Calculated properties

crystal & symmetry & case & theory & remark & result & experimental value \\
\hline
Ta3TiMn8Al4 & Pm-3m, No. 221 & - & r2SCAN & doubtful & N(E) within ~0.4 eV of EF 0.636 states/eV per atom; DOS spin polarization near EF -6.27 %; maximum atom-resolved spin moment 3.012 Bohr magnetons & - \\
LuGaO3 & Pm-3m & - & BEEF-vdW & - & E_f -2.3 eV/atom & - \\
hexagonal BaF2 & - & - & EV93 & - & onset energy of strong light absorption (abs. coeff. 10/μm) 7.401 eV; R(589 nm) 5.893 %; real part of the complex refractive index at 589 nm 1.641; extinction coefficient κ (λ = 589 nm) 0.000; real part of the complex refractive index at 193 nm 1.861; extinction coefficient κ (λ = 193 nm) 0.000 & BaF2 (phase not stated): refractive index = 1.475 (at 589 nm, 8-coordinate polymorph) \\
NiO & R-3m & +1.5% uniaxial strain along [1-100], other dimensions held & HSE06 & doubtful: the k-points may have missed a band edge, or a crossing of bands & calculated energy gap 4.7 eV & unstrained NiO (R-3m): band gap = 4.0 eV (powder, O K-edge x-ray emission and absorption) \\
MgFeSn2O6 & R3, No. 146 & - & SevenNet-l3i5 (machine-learned potential) & - & cell volume per atom 12 A^3/atom & - \\
ordered CdSnS0.5Te1.5 & Pmmm, No. 47 & - & PET-OMAD-S (machine-learned potential) & - & shear modulus (VRH average) 24.20 GPa; polycrystalline Young's modulus (Hill) 62.53 GPa; VRH Poisson's ratio 0.292; longitudinal wave speed cL in a polycrystal 3.490 km s⁻¹; S-wave velocity of the polycrystalline material 1.891 km s⁻¹; elastic Debye temperature θD 209.7 K & - \\
Mg3Pt4Ga & P4/mmm, No. 123 & - & MACE-MPA-0 (machine-learned potential) & - & K0 130 GPa & - \\
Nb2O5 & C2/m, No. 12 & +1.5% shear strain between [001] and [010] & HSE06 & - & calculated energy gap 4.1 eV & unstrained Nb2O5 (amorphous): band gap = 3.4 eV \\
IrSe2 & R-3m, No. 166 & - & MN12-L & doubtful: the average over energy may be far from the value at the Fermi level itself, and can even change the other way & N(E) within ~0.2 eV of EF 0.909 states/eV per atom & - \\
Mn2FeAl3 & P4/mmm, No. 123 & +1% biaxial strain in the (001) plane & PBEsol+DMFT & - & largest screened d-shell local moment in the paramagnetic phase 2.169 Bohr magnetons; largest unscreened (instantaneous) d-shell local moment 2.687 Bohr magnetons & - \\
Ti2ZnN & R-3m, No. 166 & - & r2SCAN & - & N(E) within ~0.2 eV of EF 0.599 states/eV per atom; average electron speed at the Fermi level 3.123 10⁵ m/s & - \\
MnCN2 & P63/mmc & on the lattice of CoCN2 & r²SCAN-L & - & magnetic moment per atom 0.8 μB per atom & - \\
ordered Hf0.5Zr1.5MoSi2 & Cm, No. 8 & - & r²SCAN+SOC & doubtful: it includes the strain energy of another functional's geometry & configurational energy (Amm2 ordering taken as zero) 0.153 meV/atom & - \\
Sc2Rh4PbAl & P4/mmm, No. 123 & - & MACE-MPA-0 (machine-learned potential) & without LO-TO splitting & maximum zone-center phonon frequency (no LO-TO splitting) 298 cm-1 & - \\
ordered SnTe0.25S1.75 & P3m1, No. 156 & +3% biaxial strain in the (0001) plane, other dimensions held & HISS & - & calculated energy gap 1.8 eV & - \\
NiWSb2 & P63/mmc & - & mBEEF & - & E_f 0.1 eV/atom & - \\
orthorhombic LaLuO3 & - & - & r2SCAN & - & maximum distance from O to its first-shell neighbors 2.528 Å & - \\
V4CoNi4 & I4/mmm, No. 139 & - & vdW-DF-cx & - & N(E) within ~0.2 eV of EF 1.377 states/eV per atom & - \\
LaZnGeI & R-3m & +1.2% biaxial strain in the (0001) plane & PET-OMat-S+D3(BJ) (machine-learned potential) & - & E_strain 2.326 meV/atom; mean in-plane stress σ∥ (positive = tensile) 1.070 GPa & - \\
Sr2MoAgO6 & C2/m, No. 12 & - & r²SCAN-L & - & N(E) within ~0.2 eV of EF 0.391 states/eV per atom & - \\
L12 Pt3Al & - & +2% biaxial strain in the (111) plane, other dimensions held & LAK & - & N(E) within ~0.2 eV of EF 0.728 states/eV per atom; average electron speed at the Fermi level 3.808 10⁵ m/s; E_strain 16.49 meV/atom; mean in-plane stress σ∥ (positive = tensile) 8.301 GPa & - \\
Sb2O3 & Pccn & -2.25% uniaxial strain along [001] & HSE06@PBE & - & calculated smallest direct gap 2.786 eV & unstrained Sb2O3 (Pccn): band gap = 3.32 eV (powder, UV-Vis diffuse reflectance) \\
ReMo3SSe7 & Pm, No. 6 & - & rev-vdW-DF2 & - & N(E) within ~0.4 eV of EF 0.242 states/eV per atom & - \\
AgAlTe2 & I-42d & - & HSEsol & - & calculated energy gap 2.0 eV & band gap = 2.27 eV \\